Simulation summary

Formula & Symmetry & System & lab value & Theory & Remark & Result \\
\hline
LaGaO$_{3}$ & Imma & - & LaGaO3 (perovskite, Pnma): density = 7.208 g/cm³ (from unit-cell volume) & PBEsol & - & unit-cell edge length a 5.470 angstrom; length of lattice vector b 7.741 angstrom; unit cell dimension c 5.537 angstrom; calculated density 7.271 g/cm³; average nearest-neighbour interatomic distance 2.056 angstrom; shortest center-to-vertex distance in the Ga coordination polyhedron 1.974 angstrom \\
Li$_{3}$Ag$_{3}$Sn$_{2}$ & Pmm2 & -1.5% biaxial strain in the (001) plane & - & PBE & - & theoretical band gap 0.00 eV \\
SnC$_{3}$Si & R3m & - & - & PET-MAD-S 1.6 (machine-learned potential) & - & ΔE$_{f}$ 0.73 eV/atom \\
MgPbF6 & P4/mmm & at 6 GPa & - & revTPSS & - & theoretical band gap 0.00 eV \\
L12 Pt$_{3}$Ni & - & - & - & PBE & doubtful & average Fermi velocity 2.856 10⁵ m/s \\
RbGeBr3 & Pm-3m & at 2 GPa & RbGeBr3 (perovskite) at ambient pressure: band gap = 2.74 eV & r2SCAN & - & theoretical band gap 0.20 eV \\
cubic BaZrO$_{3}$ & - & started as Pm-3m & volume = 14.73 Å³/atom (diffraction) & PBEsol & - & volume 14.7 Å³ per atom \\
Sc$_{2}$Ge$_{2}$Te$_{5}$ & P$\bar{3}$m1 & +2.4% biaxial strain in the (0001) plane & - & HSE03 & - & theoretical band gap 0.92 eV \\
SnGe$_{4}$Se$_{5}$ & Cm & -1% biaxial strain in the (001) plane & - & PBEsol & - & unit-cell edge length a 6.818 angstrom; length of lattice vector b 19.73 angstrom; unit cell dimension c 4.049 angstrom; calculated density 5.901 g/cm³; average nearest-neighbour interatomic distance 2.668 angstrom; shortest center-to-vertex distance in the Se coordination polyhedron 2.651 angstrom \\
Pb$_{3}$ZrNb$_{2}$O$_{9}$ & P4/mmm & +2% biaxial strain in the (001) plane & - & PET-OMat-S (machine-learned potential) & - & E(ε) − E(0) 11.13 meV per atom; average in-plane stress (tensile positive) 6.052 GPa \\
W$_{2}$MoS$_{5}$Se & Cm & - & - & PBE+D3(BJ) & - & ΔE$_{f}$ -0.90 eV/atom \\
Ni$_{4}$InBi & P$\bar{6}$m2 & - & - & LDA & doubtful: it includes the strain energy of another functional's geometry & ΔE$_{f}$ 0.13 eV/atom \\
BaSr$_{2}$Nb$_{3}$O$_{9}$ & P4/mmm & - & - & PBEsol & - & volume 13.2 Å³ per atom \\
CoNiO$_{2}$ & P2/m & +2.4% biaxial strain in the (100) plane & - & PET-OMat-S (machine-learned potential) & - & volume 9.9 Å³ per atom \\
LaYSc$_{2}$O$_{6}$ & P$\bar{3}$m1 & -1.5% biaxial strain in the (0001) plane, other dimensions held & - & PBE & - & E(ε) − E(0) 7.524 meV per atom; average in-plane stress (tensile positive) -5.508 GPa \\
Al3 Bi1 O6 & R3, no. 146 & - & - & r2SCAN & - & C13 94.77 GPa; C33 336.4 GPa; C44 84.69 GPa; Poisson's ratio (Voigt–Reuss–Hill average) 0.281; longitudinal sound speed in the polycrystalline material 7.172 km s⁻¹; speed of sound (shear waves, polycrystal) 3.960 km s⁻¹ \\
MnCrB$_{7}$C & Pm & - & - & MACE-MPA-0 (machine-learned potential) & - & ΔE$_{f}$ -0.18 eV/atom \\
MgSn$_{2}$O$_{3}$ & - & sheet, +4% uniaxial strain along a shortest lattice vector & - & r2SCAN & - & theoretical minimum direct band gap 2.807 eV \\
alpha-SnCN2H5I3 & Amm2 & -1.5% uniaxial strain along [010] & - & mBJ & - & electron band mass 0.32 m0 \\
SnSi$_{2}$O$_{6}$ & C2 & -1% uniaxial strain along [100] & - & PET-OMAD-S (machine-learned potential) & - & E(ε) − E(0) 0.168 meV per atom; applied uniaxial stress (σ > 0 for tension) -0.369 GPa \\
B2 RuZr & - & - & - & LDA & - & DOS within ~0.2 eV of E$_{F}$ 0.302 states/eV per atom; average Fermi velocity 6.406 10⁵ m/s \\
NbW$_{2}$ & I4/mmm & +0.8% biaxial strain in the (001) plane & - & PET-MAD-S 1.6 (machine-learned potential) & - & volume 16.8 Å³ per atom \\
ZrWMoC2 & R3m & - & - & r2SCAN & - & DOS within ~0.2 eV of E$_{F}$ 0.632 states/eV per atom \\
Cs$_{2}$Ge$_{2}$Cl$_{3}$Br$_{3}$ & Cm & - & - & PBE & - & theoretical band gap 1.45 eV \\